ZrSn2S3Se3 (space group P3m1) by evGW0@r²SCAN => calculated bandgap 1.01 eV
AlAsO4 (space group P2/c) by DFT-HSE06 => calculated bandgap 4.86 eV
trigonal Al₃In₃P₂Sb₄ (space group P3m1, no. 156) by DFT-HSE06 => calculated bandgap 0.15 eV
rhombohedral ZnGaInO₄ (space group R3m, no. 160), (0001)-plane biaxial strain: -2% by AM05 => calculated bandgap 1.27 eV [measured: unstrained ZnGaInO4 (R-3m): band gap 3.27 eV (powder, optical gap)]
In5GaAs3PSb2 (space group P1), +2.4% biaxial strain in the (010) plane, other dimensions held by DFT-PBEsol => calculated bandgap 0.00 eV
tetragonal ordered Ga₀.₈Al₀.₂P (space group I-4m2, no. 119) by DFT-HSE06 => calculated bandgap 2.28 eV
tetragonal SrLi₄N₂ (space group I4₁/amd, no. 141) by DFT-HSE06 => calculated bandgap 1.92 eV
orthorhombic Ga₂IrSc (space group Cmcm, no. 63), under 6 GPa pressure by r²SCAN-L => calculated bandgap 0.00 eV
tetragonal ZnRhHf₂ (space group P4/mmm, no. 123) by rMGGAC => calculated bandgap 0.00 eV
berndtite (SnS₂) (space group P-3m1, no. 164) by mBEEF => calculated bandgap 1.91 eV [measured: band gap 2.1 eV (n-type)]
KTaN2 (space group I-42d) by DFT (LDA) => calculated bandgap 2.49 eV [measured: KTaN2 (Pbca): band gap 2.5 eV (powder, diffuse reflectance)]
monoclinic Hg₃SnMg₂Se₃Te₃ (space group Cm, no. 8) by DFT-HSE06 => calculated bandgap 1.28 eV